Simulation summary

Q: What does SevenNet-l3i5 (machine-learned potential) give for orthorhombic In₅GaN₃Sb₃ (space group Pmm2, no. 25)?
A: The volume is 23.7 Å³ per atom.

Q: What does rev-vdW-DF2 give for trigonal V₄ZrS₁₀ (space group P3̄m1, no. 164)?
A: The volume is 17.8 Å³ per atom.

Task: estimate the EAM (force field) result for Co4PtPd2Ni3 (space group P4mm).
Answer: volume 12.2 Å³ per atom

Q: What does DFT-HSE06 give for beta-Li₃TaO₄ (space group C2/c, no. 15) (under uniaxial strain of +1% in the [001] direction)?
A: The volume is 9.4 Å³ per atom.
Measurements on unstrained Li3TaO4 (C2/c) find a volume of 9.43 Å³/atom (293 K, diffraction).

Task: estimate the PET-OMat-S (machine-learned potential) result for rhombohedral CsNaHgBi (space group R3m, no. 160).
Answer: volume 45.9 Å³ per atom

Task: estimate the DFT-r2SCAN result for monoclinic Y₆AsBi₃Sb₂ (space group C2, no. 5) (under uniaxial strain of +3% in the [100] direction).
Answer: volume 30.2 Å³ per atom

Task: estimate the DFT-r2SCAN result for monoclinic Hf₄ZrTi₃O₄ (space group Cm, no. 8) (ε_biax = +1.6% in the (010) plane).
Answer: volume 14.5 Å³ per atom

Q: What does DFT-PBEsol give for Ti₂GaN MAX phase (under uniaxial strain of +0.8% in the [11̄00] direction)?
A: The volume is 12.7 Å³ per atom.